Q: What does PBEsol give for In substituting for Ge in rutile GeO2 (P42/mnm) (25% In)?
A: The a-axis length is 4.557 Å, the lattice parameter c is 2.998 Å, the average nearest-neighbor distance at the 6-coordinate dopant site is 2.082 Å and the volume change per atom is 10.06 %.

Q: What does PBE+D3(BJ) give for a Bi substitutional on Te (site 3 of 3) in HfSeTe (No. 156) (16.7% Bi)?
A: The a-axis length is 3.762 Å, the lattice parameter c is 19.39 Å, the average nearest-neighbor distance at the 3-coordinate dopant site is 3.118 Å and the volume change per atom is -0.482 %.

Q: What does PBE give for Si substituting for N in LiH2N (Fddd) (25% Si)?
A: The a-axis length is 7.498 Å, the length of lattice vector b is 7.982 Å, the lattice parameter c is 10.84 Å, the average nearest-neighbor distance at the 2-coordinate dopant site is 1.529 Å and the volume change per atom is 22.55 %.

Q: What does PBEsol give for Ba substituting for Y in YScInN3 (Imm2) (1 in 5)?
A: The a-axis length is 3.330 Å, the length of lattice vector b is 4.780 Å, the lattice parameter c is 9.910 Å, the average nearest-neighbor distance at the 6-coordinate dopant site is 2.556 Å and the volume change per atom is 3.421 %.

Task: estimate the PBEsol result for a Ga substitutional on Zn (site 4 of 4) in CdMgO6Zn4 (No. 1) (1 in 8).
Answer: a-axis length 3.284 Å, length of lattice vector b 5.305 Å, lattice parameter c 8.785 Å, average nearest-neighbor distance at the 4-coordinate dopant site 1.902 Å and volume change per atom 0.820 %

Task: estimate the PBE+D3(BJ) result for a La substitutional on Zr in S2SnTe2Zr (No. 156) (1 in 4).
Answer: a-axis length 3.929 Å, lattice parameter c 11.81 Å, average nearest-neighbor distance at the 3-coordinate dopant site 2.726 Å and volume change per atom 0.677 %

Q: What does PBE+D3(BJ) give for ordered SnS1.5Se0.5 (No. 6)?
A: The a-axis length is 6.422 Å, the length of lattice vector b is 3.711 Å, the lattice parameter c is 11.79 Å, the calculated density is 4.877 g/cm^3, the average nearest-neighbor distance is 2.608 Å and the angle β between the conventional lattice vectors a and c is 90.35 degrees.

Q: What does PBE give for a Ru substitutional on Fe in B2Co3Fe (No. 42) (1 in 6)?
A: The a-axis length is 4.260 Å, the length of lattice vector b is 7.135 Å, the lattice parameter c is 7.038 Å, the average nearest-neighbor distance at the 15-coordinate dopant site is 2.513 Å and the volume change per atom is 1.109 %.

Task: estimate the PBEsol result for NbSi4Ti (No. 22).
Answer: a-axis length 4.778 Å, length of lattice vector b 8.246 Å, lattice parameter c 8.584 Å, calculated density 4.971 g/cm^3, average nearest-neighbor distance 2.535 Å and min. internuclear distance 2.519 Å

Task: estimate the LDA result for a Ta substitutional on Mo in CaMoO4 (No. 88) (25% Ta).
Answer: a-axis length 5.150 Å, lattice parameter c 10.96 Å, average nearest-neighbor distance at the 4-coordinate dopant site 1.860 Å and volume change per atom -0.333 %

Q: What does PBEsol give for a La substitutional on Ba in Ba2InLiO4 (No. 123) (25% La)?
A: The a-axis length is 4.178 Å, the lattice parameter c is 8.126 Å, the average nearest-neighbor distance at the 8-coordinate dopant site is 2.713 Å and the volume change per atom is 0.063 %.

Task: estimate the PBE result for a Zn substitutional on Cu in CuKS3Zr (No. 63) (1 in 6).
Answer: a-axis length 3.748 Å, lattice parameter c 9.872 Å, average nearest-neighbor distance at the 4-coordinate dopant site 2.320 Å and volume change per atom 0.508 %

Task: estimate the PBE result for AlNbO4 (Cmmm).
Answer: a-axis length 6.431 Å, length of lattice vector b 6.581 Å, lattice parameter c 2.996 Å, calculated density 4.816 g/cm^3, average nearest-neighbor distance 1.958 Å and average distance d_avg from Nb to the 6 nearest atoms 1.991 Å

Q: What does PBE+D3(BJ) give for an As substitutional on S (site 3 of 3) in MoS3SeTa (No. 156) (1 in 12)?
A: The a-axis length is 3.260 Å, the lattice parameter c is 12.17 Å, the average nearest-neighbor distance at the 3-coordinate dopant site is 2.609 Å and the volume change per atom is 0.200 %.

Q: What does PBE+D3(BJ) give for P substituting for Se in trigonal Se (P3221) (1 in 27)?
A: The a-axis length is 4.071 Å, the lattice parameter c is 5.059 Å, the average nearest-neighbor distance at the 2-coordinate dopant site is 2.318 Å and the volume change per atom is -3.110 %.

Q: What does r²SCAN give for ordered In0.4Ga0.4Al0.2P (No. 8)?
A: The a-axis length is 6.898 Å, the length of lattice vector b is 3.983 Å and the lattice parameter c is 16.48 Å.

Task: estimate the PBE result for an O substitutional on N (site 2 of 4) in GeN4Si2 (No. 9) (1 in 16).
Answer: a-axis length 6.589 Å, length of lattice vector b 9.456 Å, lattice parameter c 5.738 Å, average nearest-neighbor distance at the 3-coordinate dopant site 1.883 Å and volume change per atom 1.525 %

Q: What does PBEsol give for C substituting for N (site 3 of 8) in YAl3N4 (Cm) (12.5% C)?
A: The a-axis length is 21.09 Å, the length of lattice vector b is 3.287 Å, the lattice parameter c is 5.889 Å, the average nearest-neighbor distance at the 3-coordinate dopant site is 2.016 Å and the volume change per atom is 1.389 %.

Q: What does PBE give for a Zn substitutional on Li in InLiO2 (No. 141) (25% Zn)?
A: The a-axis length is 4.472 Å, the lattice parameter c is 9.366 Å, the average nearest-neighbor distance at the 4-coordinate dopant site is 2.177 Å and the volume change per atom is 2.799 %.

Q: What does r²SCAN give for a B substitutional on C (next to 3 Mo and 3 Zr) in C4MoZr3 (No. 166) (6.25% B)?
A: The a-axis length is 3.269 Å, the lattice parameter c is 32.04 Å, the average nearest-neighbor distance at the 6-coordinate dopant site is 2.318 Å and the volume change per atom is 0.506 %.

Q: What does PBEsol give for beta-Co?
A: The a-axis length is 3.461 Å, the calculated density is 9.446 g/cm^3, the average nearest-neighbor distance is 2.447 Å and the min. internuclear distance is 2.447 Å.
In the lab, Co (Fm-3m) shows a = 3.545 Å (α (fcc), above 422 °C) and a density of 8.8 g/cm³ (fcc, 298 K).

Q: What does PBE give for Na3AsS4 (P-421c)?
A: The a-axis length is 7.098 Å, the lattice parameter c is 7.210 Å, the calculated density is 2.489 g/cm^3, the average nearest-neighbor distance is 2.465 Å and the min. internuclear distance is 2.204 Å.
Measurements on it find a = 7.041, c = 7.142 Å (298 K, powder XRD).

Q: What does PBEsol give for an Au substitutional on Pb (next to 6 S) in ordered PbS0.75Se0.25 (No. 166) (6.25% Au)?
A: The a-axis length is 4.168 Å, the lattice parameter c is 41.11 Å, the average nearest-neighbor distance at the 6-coordinate dopant site is 2.849 Å and the volume change per atom is -1.596 %.

Task: estimate the PBE result for Ge (No. 166) (under +1.6% of biaxial strain in the (111) plane).
Answer: a-axis length 4.141 Å and lattice parameter c 9.928 Å